ZrNb3S8 (P-3m1) / rVV10 / volume: 20.6 Å³/atom
Ca2CuAl3 (R-3m) / PBEsol / volume: 19.6 Å³/atom
VSn (I4/mmm) / PBEsol / volume: 18.6 Å³/atom
Cu2HgTiSSe3 (Cm) / r2SCAN / volume: 22.5 Å³/atom
LaAuZn2Sn (I4mm) / r2SCAN / volume: 22.1 Å³/atom
Al5InAs6 (P-31m), -2% strain applied along the [1-100] axis / r2SCAN / volume: 18.9 Å³/atom
CoGe2 (Pnnm) / r2SCAN / volume: 15.0 Å³/atom
RbKZn2P2 (P-3m1) / SevenNet-0 (machine-learned potential) / volume: 25.9 Å³/atom
GeSi5 (I-4m2) / Tersoff (force field) / volume: 20.4 Å³/atom
Ga3AlSb4 (Amm2), -1.2% strain applied along the [001] axis / LDA / volume: 27.8 Å³/atom
Cu2GeTe3 (Imm2), biaxial ε_∥ = -1%, (010) plane / HSE06 / volume: 26.7 Å³/atom
Cu3Au-type VIr3, +1.5% strain applied along the [001] axis / SevenNet-l3i5 (machine-learned potential) / volume: 14.2 Å³/atom [measured: unstrained VIr3 (Pm-3m): volume 13.83 Å³/atom (diffraction)]